| crystal | space group | system | theory | result | lab value |
|---|---|---|---|---|---|
| WC-type MoN | P-6m2 | - | r2SCAN meta-GGA | lattice parameter along the a axis 2.867 Å; c lattice constant 2.843 Å; density ρ 9.025 g/cc; average nearest-neighbor distance ⟨d_NN⟩ 2.182 Å; mean nearest-neighbour (NN) distance of molybdenum for a coordination number of 6 2.182 Å | a = 2.87, c = 2.81 Å (Bh); MoN (hexagonal): density 9.18 g/cm³ (theoretical density) |
| Rb2PdF3Br | Amm2 | - | HSE06 hybrid DFT | lattice parameter along the a axis 3.911 Å; lattice parameter b 10.33 Å; c lattice constant 8.245 Å; density ρ 4.128 g/cc; average nearest-neighbor distance ⟨d_NN⟩ 2.296 Å; ⟨d_NN⟩ for F 1.981 Å | - |
| TiGeO4 | Cmmm | +0.75% uniaxial strain along [001] | r2SCAN meta-GGA | lattice parameter along the a axis 6.369 Å; lattice parameter b 6.413 Å; c lattice constant 2.924 Å; density ρ 5.130 g/cc; average nearest-neighbor distance ⟨d_NN⟩ 1.912 Å; min. O–1NN distance 1.905 Å | - |
| WC-type TaC | P-6m2 | - | r2SCAN meta-GGA | lattice parameter along the a axis 3.046 Å; c lattice constant 2.862 Å; density ρ 13.93 g/cc; average nearest-neighbor distance ⟨d_NN⟩ 2.267 Å; min. C–1NN distance 2.267 Å; d_max from C to its first coordination shell 2.267 Å | TaC (fcc, Fm-3m): density 14.32 g/cm³ |
| hexagonal-diamond Ge | - | +2% uniaxial strain along [1-100] | r2SCAN meta-GGA | lattice parameter along the a axis 4.051 Å; c lattice constant 6.587 Å; density ρ 5.215 g/cc; average nearest-neighbor distance ⟨d_NN⟩ 2.461 Å; min. Ge–1NN distance 2.461 Å; d_max from Ge to its first coordination shell 2.477 Å | Ge (P63/mmc): a = 3.986, c = 6.577 Å (nanostructure, synchrotron X-ray diffraction); unstrained Ge (α, Fd-3m): density 5.32 g/cm³ |
| AgLi2LaP2 | P-3m1 | +1.5% uniaxial strain along [0001] | HSE06 hybrid DFT | lattice parameter along the a axis 4.257 Å; c lattice constant 6.982 Å; density ρ 4.888 g/cc; average nearest-neighbor distance ⟨d_NN⟩ 2.655 Å; min. P–1NN distance 2.560 Å; d_max from P to its first coordination shell 3.039 Å | - |
| KNaAg2Se2 | P-3m1 | - | HSE06 hybrid DFT | lattice parameter along the a axis 4.535 Å; c lattice constant 8.462 Å; density ρ 4.801 g/cc; average nearest-neighbor distance ⟨d_NN⟩ 2.857 Å | - |
| La2PtAu | R3m | - | r2SCAN meta-GGA | lattice parameter along the a axis 4.272 Å; c lattice constant 21.87 Å; density ρ 9.652 g/cc; average nearest-neighbor distance ⟨d_NN⟩ 3.014 Å | - |
| ordered Bi2Se0.5Te2.5 | R-3m | -0.8% uniaxial strain along [1-100] | r2SCAN+rVV10 | lattice parameter along the a axis 4.323 Å; c lattice constant 62.43 Å; density ρ 7.617 g/cc; average nearest-neighbor distance ⟨d_NN⟩ 3.071 Å; min. Se–1NN distance 3.096 Å; d_max from Se to its first coordination shell 3.102 Å | - |
| ScBiO3 | C2/m | - | r2SCAN meta-GGA | lattice parameter along the a axis 11.04 Å; lattice parameter b 3.972 Å; c lattice constant 6.572 Å; density ρ 7.013 g/cc; average nearest-neighbor distance ⟨d_NN⟩ 2.097 Å; angle β between the conventional lattice vectors a and c 97.07 degrees | - |
| CsSiS3 | P-1 | - | r2SCAN meta-GGA | lattice parameter along the a axis 6.213 Å; lattice parameter b 7.027 Å; c lattice constant 7.790 Å; density ρ 3.009 g/cc; average nearest-neighbor distance ⟨d_NN⟩ 2.422 Å; min. S–1NN distance 2.144 Å | - |
| GaS | R-3m | - | r2SCAN+rVV10 | lattice parameter along the a axis 3.589 Å; c lattice constant 23.23 Å; density ρ 3.915 g/cc; average nearest-neighbor distance ⟨d_NN⟩ 2.331 Å | a = 3.605, c = 23.45 Å (3-layer polytype, powder X-ray diffraction); GaS (hexagonal, P63/mmc): density 3.75 g/cm³ |
| AlInGa2As3Sb | Amm2 | - | r2SCAN meta-GGA | lattice parameter along the a axis 4.158 Å; lattice parameter b 8.367 Å; c lattice constant 11.84 Å; density ρ 5.063 g/cc; average nearest-neighbor distance ⟨d_NN⟩ 2.529 Å; min. In–1NN distance 2.590 Å | - |
| Hg4SSeTe2 | R-3m | at 1.5 GPa | r2SCAN meta-GGA | lattice parameter along the a axis 4.101 Å; c lattice constant 40.71 Å; density ρ 9.820 g/cc; average nearest-neighbor distance ⟨d_NN⟩ 2.876 Å; average Hg-site bond length (6 nearest neighbors) 2.915 Å | - |
| 2H-WSe2 | P63/mmc | - | r2SCAN+D3(BJ) | lattice parameter along the a axis 3.299 Å; c lattice constant 13.07 Å; density ρ 9.210 g/cc; average nearest-neighbor distance ⟨d_NN⟩ 2.530 Å; min. Se–1NN distance 2.530 Å; d_max from Se to its first coordination shell 2.530 Å | a = 3.277, c = 12.947 Å (X-ray diffraction), density 9.35 g/cm³ (2H) |
| ZnTiF6 | R-3 | - | r2SCAN meta-GGA | lattice parameter along the a axis 5.146 Å; c lattice constant 13.52 Å; density ρ 3.653 g/cc; average nearest-neighbor distance ⟨d_NN⟩ 1.890 Å | - |
| MgZn5S3Se3 | P3m1 | - | r2SCAN meta-GGA | lattice parameter along the a axis 3.937 Å; c lattice constant 19.38 Å; density ρ 4.367 g/cc; average nearest-neighbor distance ⟨d_NN⟩ 2.375 Å; min. Mg–1NN distance 2.419 Å; d_max from Mg to its first coordination shell 2.584 Å | - |
| SrMg2Ti2O7 | Imm2 | -2% uniaxial strain along [100] | r2SCAN meta-GGA | lattice parameter along the a axis 3.880 Å; lattice parameter b 16.61 Å; c lattice constant 4.116 Å; density ρ 4.305 g/cc; average nearest-neighbor distance ⟨d_NN⟩ 1.968 Å; min. Mg–1NN distance 1.973 Å | - |
| Ag2GaBO4 | I-4 | +0.75% biaxial strain in the (001) plane | HSE06 hybrid DFT | lattice parameter along the a axis 4.931 Å; c lattice constant 7.458 Å; density ρ 6.597 g/cc; average nearest-neighbor distance ⟨d_NN⟩ 1.763 Å; min. Ag–1NN distance 2.363 Å; d_max from Ag to its first coordination shell 2.465 Å | - |
| BaAs2B2O7 | R32 | - | r2SCAN meta-GGA | lattice parameter along the a axis 4.933 Å; c lattice constant 21.92 Å; density ρ 4.538 g/cc; average nearest-neighbor distance ⟨d_NN⟩ 1.631 Å; mean nearest-neighbour (NN) distance of arsenic for a coordination number of 3 1.779 Å | - |
| LaPdZnGe2 | I-4m2 | +2% biaxial strain in the (110) plane | r2SCAN meta-GGA | lattice parameter along the a axis 4.273 Å; c lattice constant 10.84 Å; density ρ 7.657 g/cc; average nearest-neighbor distance ⟨d_NN⟩ 2.701 Å; min. La–1NN distance 3.231 Å; d_max from La to its first coordination shell 3.451 Å | - |
| Kr | P6_3/mmc | at 2 GPa | HSE06+D3 | lattice parameter along the a axis 3.776 Å; c lattice constant 6.169 Å; density ρ 3.654 g/cc; average nearest-neighbor distance ⟨d_NN⟩ 3.776 Å; min. Kr–1NN distance 3.776 Å; d_max from Kr to its first coordination shell 3.777 Å | Kr (P63/mmc): a = 4 Å (film, 26 K); Kr (solid, Fm-3m) at ambient pressure: density 2.801 g/cm³ (115.76 K, solid at melting point) |
| ZnSiN2 | P3m1 | at 12 GPa | r2SCAN meta-GGA | lattice parameter along the a axis 2.985 Å; c lattice constant 5.137 Å; density ρ 5.090 g/cc; average nearest-neighbor distance ⟨d_NN⟩ 1.752 Å; min. Zn–1NN distance 1.914 Å; d_max from Zn to its first coordination shell 2.033 Å | - |
| B-type Sc2O3 | C2/m | +1.5% uniaxial strain along [001] | r2SCAN meta-GGA | lattice parameter along the a axis 13.17 Å; lattice parameter b 3.188 Å; c lattice constant 8.116 Å; density ρ 4.106 g/cc; average nearest-neighbor distance ⟨d_NN⟩ 2.071 Å; min. O–1NN distance 2.034 Å | unstrained Sc2O3 (monoclinic, C2/m): density 4.163 g/cm³ |
| ZrP2O6F2 | P-3m1 | - | r2SCAN+D3(BJ) | lattice parameter along the a axis 5.460 Å; density ρ 3.180 g/cc; average nearest-neighbor distance ⟨d_NN⟩ 1.566 Å; min. O–1NN distance 1.508 Å; d_max from O to its first coordination shell 1.508 Å | - |
| ZrTiGe | P-62m | - | r2SCAN meta-GGA | lattice parameter along the a axis 7.094 Å; c lattice constant 3.742 Å; density ρ 6.467 g/cc; average nearest-neighbor distance ⟨d_NN⟩ 2.697 Å; d_min(Ti–any atom) 2.570 Å | - |
| MgCdSc8Zr2 | I4/mmm | +0.8% biaxial strain in the (110) plane | r2SCAN meta-GGA | lattice parameter along the a axis 4.587 Å; c lattice constant 27.38 Å; density ρ 3.915 g/cc; average nearest-neighbor distance ⟨d_NN⟩ 3.179 Å; min. Mg–1NN distance 3.146 Å; d_max from Mg to its first coordination shell 3.264 Å | - |
| CdZnIn4O8 | R3m | - | r2SCAN meta-GGA | lattice parameter along the a axis 6.459 Å; c lattice constant 15.42 Å; density ρ 6.842 g/cc; average nearest-neighbor distance ⟨d_NN⟩ 2.118 Å | - |
| YScAlN3 | P3m1 | - | r2SCAN meta-GGA | lattice parameter along the a axis 3.194 Å; c lattice constant 7.759 Å; density ρ 4.915 g/cc; average nearest-neighbor distance ⟨d_NN⟩ 2.221 Å; min. Al–1NN distance 2.150 Å; d_max from Al to its first coordination shell 2.160 Å | - |
| PbSnSeS | Pmm2 | - | r2SCAN meta-GGA | lattice parameter along the a axis 4.210 Å; lattice parameter b 6.021 Å; c lattice constant 8.650 Å; density ρ 6.618 g/cc; average nearest-neighbor distance ⟨d_NN⟩ 2.875 Å; min. Sn–1NN distance 2.727 Å | - |
| ZrTa3Si4Te4 | I4mm | +2.4% biaxial strain in the (001) plane | r2SCAN+D3(BJ) | lattice parameter along the a axis 5.140 Å; c lattice constant 19.82 Å; density ρ 7.970 g/cc; average nearest-neighbor distance ⟨d_NN⟩ 2.710 Å; min. Zr–1NN distance 2.761 Å; d_max from Zr to its first coordination shell 2.893 Å | - |
| Na3HF2 | Immm | +0.8% uniaxial strain along [001] | r2SCAN meta-GGA | lattice parameter along the a axis 3.283 Å; lattice parameter b 4.637 Å; c lattice constant 9.948 Å; density ρ 2.368 g/cc; average nearest-neighbor distance ⟨d_NN⟩ 2.308 Å; min. H–1NN distance 2.318 Å | - |